First-principles data

Compound; Space group; Case; Method; Calculated direct gap Eg,dir [eV]; lab value
ordered Si0.5Ge2.5N4; I-4, No. 82; -; PBE+D3; 2.059; -
GaAs; P63mc; on the lattice of GaP; DFT-HSE06; 1.820; unstrained GaAs (zincblende, F-43m): band gap 1.42 eV (300 K, spectroscopic ellipsometry)
51R-SiC; R3m, No. 160; +0.8% biaxial strain in the (0001) plane; DFT-PBE; 3.086; unstrained SiC (3C, F-43m): smallest direct gap 6.0 eV (298 K)
TaNbO5; Pmc21; -; r²SCANh; 3.908; -